DFT results

formula, symmetry, case, measured, theory, result
Li2B2Se5, #15, -, -, "G₀W₀@r2SCAN, before the exciton", calculated fundamental gap from G0W0 without electron–hole interaction 2.92 eV
C40 NbGe2 (0001), -, -, -, r2SCAN, E_vac − EF 4.3 eV
MgSiAsP, Cc, (22-3) surface, -, r2SCAN+rVV10, surface energy 1.0 J m⁻²
Sr3Fe2O5Br2, I4/mmm, transition: Néel, -, HSE06 fit to orders, Néel temperature in the mean-field approximation from a fit to HSE06 energies of magnetic configurations 1000 K; HSE06 Weiss constant from a fit to ordered spin states -1133 K; magnon bandwidth from HSE06 energy mapping 102 meV; spin-wave velocity vsw from exchange constants fitted to magnetic orders in HSE06 34.8 km s⁻¹
Hg3Al2Se6, #146, -, -, r2SCAN, E_form -0.6 eV atom⁻¹
half-Heusler ZrNiSn, #216, -, volume 19.04 Å³/atom (diffraction), r2SCAN, atomic volume 19 Å³ per atom
GdOCl, #129, -, -, HSE06, calculated bandgap 6.1 eV
AgVP2S6, #1, -, -, HSE06, calculated Eg (direct) 1.88 eV